Simulation summary

- trigonal Ti₂Nb₂InSnB₆ [P3m1]: r2SCAN meta-GGA mean atomic volume 11.8 Å3/atom
- orthorhombic CsNi₂₀N₄ (cesium nickel nitride) [Cmmm]: r2SCAN meta-GGA mean atomic volume 11.6 Å3/atom
- MoO3 [P212121]: r2SCAN+U mean atomic volume 17.1 Å3/atom [measured: MoO3 (Pnma): volume = 12.68 Å³/atom (diffraction)]
- tetragonal GaSnSbO₆ [P4₂nm]: HSE06 hybrid DFT mean atomic volume 11.1 Å3/atom
- trigonal Ti₄Ga₂C₃ (titanium gallium carbide) [P3̄m1]: r2SCAN meta-GGA mean atomic volume 12.6 Å3/atom
- orthorhombic Mo₄Al₃B₄ (molybdenum aluminum boride) [Immm]: r2SCAN meta-GGA mean atomic volume 11.4 Å3/atom
- monoclinic FeAlO₃ (iron aluminum oxide) [C2/m]: r2SCAN+U mean atomic volume 10.4 Å3/atom [measured: FeAlO3 (Pna21): volume = 9.82 Å³/atom (30 K, diffraction)]
- chalcopyrite zinc silicon phosphide [I4̄2d]: r2SCAN+rVV10 mean atomic volume 18.8 Å3/atom
- monoclinic Co₂Ge₃ (cobalt germanide) [C2/c]: r2SCAN meta-GGA mean atomic volume 14.7 Å3/atom
- rhombohedral Sb₄Te₂Se [R3̄m]: r2SCAN+rVV10 mean atomic volume 31.0 Å3/atom
- orthorhombic Ag₉Au₁₇Sb (silver gold antimonide) [Imm2]: r2SCAN meta-GGA mean atomic volume 17.7 Å3/atom
- tetragonal Zr-Pd-Au compound Zr₆Pd₂Au [I4/mmm]: r2SCAN meta-GGA mean atomic volume 20.4 Å3/atom